DFT results

DFT (PBEsol) predicts that PtNiSi (space group P3m1) (uniaxially strained by +2.4% along [1-100]) has a bulk resistivity at room temperature of 12 micro-ohm cm. As measured, unstrained PtNiSi (P-62m) has a resistivity of 273 μΩ cm (polycrystal, 300 K, four-probe). DFT (PBEsol) gives BaZnInGa2 (space group Imm2) a bulk resistivity at room temperature of 19 micro-ohm cm. DFT (PBEsol) predicts that HfRuCoGa (space group F-43m) (remark: doubtful) has a bulk resistivity at room temperature of 14 micro-ohm cm. r2SCAN meta-GGA predicts that TaTi3C2N2 (space group P-6m2) has a bulk resistivity at room temperature of 42 micro-ohm cm. DFT (PBEsol) gives PtB (space group P-3m1) a bulk resistivity at room temperature of 12 micro-ohm cm. r2SCAN meta-GGA gives ScPt$_{2}$Zn$_{2}$Ga$_{2}$ (space group R-3m) a bulk resistivity at room temperature of 17 micro-ohm cm. r2SCAN meta-GGA gives Sr$_{2}$Ga$_{3}$Al$_{5}$ (space group P-4m2) a bulk resistivity at room temperature of 24 micro-ohm cm. DFT (PBEsol) predicts that W$_{2}$RuN (space group P-6m2) has a bulk resistivity at room temperature of 27 micro-ohm cm. r2SCAN meta-GGA gives Zr$_{3}$ON (space group R32) a bulk resistivity at room temperature of 86 micro-ohm cm. DFT (PBEsol) gives Mo3Nb (space group Cmcm) a bulk resistivity at room temperature of 4 micro-ohm cm. DFT (PBEsol) gives ScHfAl (space group P4/nmm) (cell parameters taken from ScHfSn) a bulk resistivity at room temperature of 67 micro-ohm cm. r2SCAN meta-GGA gives MoGe (space group P4/nmm) a bulk resistivity at room temperature of 19 micro-ohm cm.